Computed values

r2SCAN run on In7As5S3 (space group R3m, rhombohedral) finished: calculated minimum direct band gap = 0.53 eV
G0W0 with spin-orbit coupling run on Mg2GeS4 (space group Pnma, orthorhombic) finished: calculated band gap = 4.21 eV
Boltzmann equation in r2SCAN+U+rVV10, with Ge's mass set to 28.1 run on spinel nickel orthogermanate, temperature: 300, mass of: Ge, mass: 28.1 finished: mean phonon Γ/ω at 300 K (r2SCAN+U BTE, atomic mass of one species altered) = 0.87 %, fraction of κ_L due to wave-like tunneling at 300 K from the r2SCAN+U Boltzmann transport equation with one element's atomic mass altered = 1.32 %, relative contribution of four-phonon processes to the scattering of heat-carrying modes at 300 K, from the r²SCAN+U Boltzmann transport equation with the atomic mass of one element modified = 2.7 %, κ-weighted median phonon MFP at 300 K with mass substitution on one element (Boltzmann transport, r2SCAN with Hubbard U) = 198.0 nm
r2SCAN+U run on WRhO4 (space group Cmmm, orthorhombic) finished: heat of formation = -1.68 eV per atom
r2SCAN run on Sc12ZnN13 (space group I4/m, tetragonal), (510) surface plane finished: work function Φ = 4.21 eV
r2SCAN run on Si26BC24N (space group Pm, monoclinic) finished: bulk modulus = 222 GPa
phonons alone in r2SCAN, at 300 K run on MoNbSi4 (space group P4/mmm, tetragonal) finished: r2SCAN electron mean free path at 300 K = 12.7 nm
r2SCAN+U run on VMg4O5 (space group I4/m, tetragonal) (remark: without scattering by spins) finished: κ_ph,a (300 K, r2SCAN+U BTE) = 33.13 W m⁻¹ K⁻¹, b-axis lattice thermal conductivity κ_l at T = 300 K from Boltzmann transport theory at the r²SCAN+U level = 33.13 W m⁻¹ K⁻¹, κ_L along c at 300 K (r2SCAN+U, phonon BTE) = 34.48 W m⁻¹ K⁻¹, maximum directional κ_L at 300 K from the r2SCAN+U phonon Boltzmann transport equation = 34.48 W m⁻¹ K⁻¹, orientation-averaged κ_ph at 300 K with all elements monoisotopic (Boltzmann transport, r2SCAN with a Hubbard U correction) = 35.34 W m⁻¹ K⁻¹
HSE06 run on Ta4Cu2O11 (space group C2/c, monoclinic), temperature: 300 finished: HSE06-BTE average κ_lat at 300 K with no isotope scattering = 2.55 W m⁻¹ K⁻¹, relative weight of the four-phonon channel in the scattering of phonons that carry heat, from HSE06-based Boltzmann transport at 300 K = 14.2 %, phonon mean free path at 50% cumulative lattice thermal conductivity at 300 K (BTE, HSE06) = 6.8 nm
r2SCAN, with independent particles run on Ta7WGe8As8 (space group P4mm) finished: imaginary part of the film's refractive index at 365 nm = 2.59, optical constant n of the film at a wavelength of 365 nm = 4.08
r2SCAN+U run on NiZnCu2O4 (space group C2/m, monoclinic) finished: largest atomic magnetic moment = 1.64 Bohr magnetons, μ_0M_s = 0.00 T, magnetic energy difference ΔE = E_other − E_FM (lowest-energy other order) = -78 meV per magnetic atom
HSE06, on the structure from r2SCAN+U run on Na2LiMnF5 (space group Ima2) finished: high-frequency dielectric constant = 1.94
r2SCAN run on hafnium(IV) oxide (space group C2/m, monoclinic), (401) surface plane finished: E_surf = 1.17 J m-2
r2SCAN run on TiGeSi (space group C2/c, monoclinic) finished: 300 K resistivity of 8-nm-wide square nanowires from r2SCAN, corrected for spin-orbit interaction where applicable = 25.7 μΩ cm, Drude relaxation time at 300 K (r2SCAN, with any spin-orbit correction) = 13.8 fs, electrical resistivity due to phonon scattering at 77 K in the Ziman approximation, using r2SCAN with any correction for spin-orbit interaction = 1.27 μΩ cm, unscreened plasma frequency (r2SCAN, spin-orbit corrected where applicable) = 5.18 eV, (1/ρ)(dρ/dT) of the phonon-limited resistivity at 300 K in r2SCAN with any SOC correction = 0.397 % per K, maximum-to-minimum directional resistivity ratio = 1.15
r2SCAN+U, Reuss's bound at 300 K run on CrLi3F6 (space group R3, rhombohedral) finished: Reuss bound on the bulk modulus at T = 300 K calculated with r²SCAN+U = 56.3 GPa
r2SCAN run on Be3V2Si (space group P63/mmc, hexagonal) finished: ρ(300 K) for 8 nm × 8 nm wire from r2SCAN = 23.3 μΩ cm
r2SCAN+rVV10 run on SiP (space group P63/mmc) finished: volume per atom = 20.5 Å^3/atom; vs measured: SiP (Cmc21): volume = 20.64 Å³/atom (293 K, diffraction)
Boltzmann transport at a constant relaxation time (r2SCAN's bands fitted to HSE06's, with spin-orbit coupling) run on BiAgTeSe (space group R3m, rhombohedral), temperature: 300, bands: hse06, doping: 20 finished: Seebeck coefficient at 300 K and an electron concentration of 10²⁰ cm⁻³ in the constant relaxation time approximation = -138 uV/K, electron conductivity effective mass m*_c (n = 10²⁰ cm⁻³, T = 300 K) = 0.29 m_e, complexity factor N_v*K* at an electron doping level of 10²⁰ cm⁻³ and T = 300 K = 8.0, doping-optimized n-type power factor at 300 K for a 10 fs scattering time = 22.4 μW/(cm K²), (S²σ)_max for electron doping along the highest-PF axis (CRTA, τ = 10 fs, T = 300 K) = 24.4 μW/(cm K²), ratio of the maximum n-type power factor along the best axis to the worst-axis power factor at the same carrier concentration and 300 K = 1.1
r2SCAN+rVV10 run on NiAs-type magnesium monosulfide (space group P63/mmc, hexagonal), temperature: 300, grain: 20 finished: r2SCAN BTE lattice thermal conductivity along c at 300 K = 11.35 W m⁻¹ K⁻¹
r2SCAN+U run on SnMnCu2O4 (space group P2/m, monoclinic) finished: density = 5.82 g/cm³, energy relative to competing phases = 68 meV per atom
HSE06 run on MgAl14O30N2H6 (space group R-3, rhombohedral) finished: calculated band gap = 2.85 eV
r2SCAN run on MgBe3O4 (space group P63mc) finished: magnetic moment = 0.00 μB per atom
Boltzmann equation in r2SCAN+U run on MnBiPbO4 (space group P21/c, monoclinic), temperature: 300 (remark: without scattering by spins) finished: κ_l,avg at T = 300 K from r²SCAN+U = 1.10 W m⁻¹ K⁻¹, smallest principal value of the lattice thermal conductivity tensor at 300 K from the Boltzmann transport equation with r²SCAN+U = 0.81 W m⁻¹ K⁻¹, ratio of maximum to minimum directional lattice thermal conductivity at 300 K from the Boltzmann transport equation with r2SCAN+U = 1.98
r2SCAN run on caesium aluminate (space group Cmce, orthorhombic), (010) surface plane finished: ionization energy = 3.63 eV